Computed values

r²SCAN gives Ta₂Mo₄C₃N₃ (Pmm2) a shear modulus of 264 GPa and a Young's modulus of 639 GPa.

r²SCAN predicts that the ordered ZnGeAs₀.₅P₁.₅ (001) surface (C2) has a surface energy of 0.86 J/m².

r²SCAN gives double perovskite Sr₂TiMoO₆ (Fm3̄m) a ratio of the second-greatest to the greatest of the three principal plasma energies of 1, a share of sunlight that a flat surface absorbs of 63 %, a transmittance of daylight through a film 200 nm thick of 17 %, a plasmonic quality −ε1/ε2 at 555 nm of 0.00 and a reflectance at 555 nm of 5 %.

r²SCAN gives the (010) surface of LaWB4 (Pbam) a surface energy of 2.06 J/m².

r2SCAN+rVV10 gives K₅(O₂)Br₃ (C2/m) a net moment of 0.00 μB per atom.

Boltzmann equation in r2SCAN predicts that InP₂N₄ (P6̄2m) (temperature: 300) has a mean lattice thermal conductivity at 300 K by the Boltzmann equation in r2SCAN of 27.53 W/(m K), a lattice thermal conductivity in r2SCAN at 300 K in the worst direction of 13.94 W/(m K), a ratio of the lattice thermal conductivity in r2SCAN at 300 K in the best direction to that in the worst of 2.5, a mean width of the phonons, as a share of their frequency, in r2SCAN at 300 K of 0.6 % and a share of the lattice thermal conductivity that is tunnelling between modes at 300 K by the Boltzmann equation in r2SCAN of 0.59 %.

HSE gives RbSr₁₀SnSb₉ (Cc) a calculated least direct gap of 1.18 eV.

r2SCAN+U predicts that La₂Cu₂O₅ (Pna2₁) has a bulk modulus of 110 GPa.

r2SCAN+rVV10 predicts that ZnIrSbS₂ (Pca2₁) has a net moment of 0.00 μB per atom.

r2SCAN+U gives Mn2GeO6 (P42/mnm) a largest atomic moment of 2.54 μB, a magnetisation of 0.00 T and a lead of parallel spins over the best other order of -18 meV per magnetic atom.

Boltzmann equation in PET-MAD, on a structure that the potential relaxed and DFT didn't gives Li₂CuVS₄ (P4̄2m) (temperature: 300) a share of the lattice thermal conductivity that is tunnelling between modes at 300 K by the Boltzmann equation in a learned potential of 1.64 %, a share of the heat-carrying phonons' scattering that is by four-phonon collisions at 300 K by the Boltzmann equation in a learned potential of 21.3 %, a free path beyond which half of the heat is carried at 300 K by the Boltzmann equation in a learned potential of 31.6 nm, a lattice thermal conductivity along a at 300 K by the Boltzmann equation in a learned potential of 3.20 W/(m K), a lattice thermal conductivity along b at 300 K by the Boltzmann equation in a learned potential of 3.20 W/(m K) and a lattice thermal conductivity along c at 300 K by the Boltzmann equation in a learned potential of 10.09 W/(m K).

r²SCAN predicts that SrCr2O7 (P21/c) (no spin) has a volume of 19.5 Å³ per atom. When SrCr2O7 (P42/nmc) is measured, the volume is 14.85 Å³/atom (diffraction).

r²SCAN gives monoclinic MoO₂ a volume of 10.9 Å³ per atom. Measurements on it find a volume of 10.83 Å³/atom (diffraction).

r2SCAN+rVV10 gives ordered InAs₀.₂₅P₀.₇₅ (Amm2) a shear modulus of 32 GPa and a Young's modulus of 84 GPa.

r2SCAN+rVV10 predicts that YCoWO₆ (Pna2₁) has a density of 7.24 g/cm³, an energy above competing phases of 20 meV/atom and a cohesive energy of 6.45 eV/atom.

HSE06+D3 predicts that GeS₂ (P4₂/nmc) (temperature: 300) has a lattice thermal conductivity along c at 300 K by the Boltzmann equation in HSE06 of 1.53 W/(m K).

r²SCAN predicts that MgBe₃Te₄ (Pmn2₁) (temperature: 300, carriers: holes, doping: 19) has a ratio of the best axis's peak power factor with holes at 300 K by AMSET to the worst axis's at that doping of 1.2, a peak figure of merit with holes at 300 K for an assumed lattice of 0.21, a holes' deformation potential of 2.3 eV and an electronic permittivity, as AMSET was given it of 6.4.

r2SCAN's bands fitted to HSE06's (with spin-orbit coupling) gives In₁₆O₁₇ (Cm) (temperature: 900, bands: hse06, carriers: electrons, doping: 19) a band gap of the bands used, in HSE06 with spin-orbit coupling of 1.85 eV.

Boltzmann equation in r2SCAN+rVV10 predicts that Cs4ZnBeSn2Te8 (Cc) (temperature: 300) has a mean lattice thermal conductivity at 300 K by the Boltzmann equation in r2SCAN of 0.31 W/(m K), a lattice thermal conductivity in its worst direction at 300 K by the Boltzmann equation in r2SCAN of 0.19 W/(m K), a ratio of the best direction's lattice thermal conductivity to the worst's at 300 K by the Boltzmann equation in r2SCAN of 1.99, a mean width of the phonons, as a share of their frequency, in r2SCAN with dispersion forces at 300 K of 4.7 % and a share of the lattice thermal conductivity that is tunnelling between modes in r2SCAN with dispersion forces at 300 K of 40 %.

r²SCAN gives Ti₃Cu₂O (P4₁32) a width of the hyperbolic range of photon energy of 0.00 eV, a chroma C* of 1, a lightness L* of 77, a redness a* of 1, a yellowness b* of 0.0 and a least plasma energy over polarisations of 1.07 eV.

HSE gives β-LiGaO₂ a calculated band gap of 5.09 eV. As measured, LiGaO2 (Pna21) has a band gap of 5.6 eV (orthorhombic).

r2SCAN+rVV10 gives the HfTi₂O₆ (103) surface (I4₁/amd) an ionization potential of 7.57 eV.

r2SCAN+U gives the FePt₂SbO₈ (100) surface (P2) a surface energy of 1.95 J/m².

r2SCAN+rVV10 gives Tm₃S₄ (C2/m) a density of 6.67 g/cm³, an energy above competing phases of -2 meV/atom and a states at Fermi level of 0.23 per eV per atom.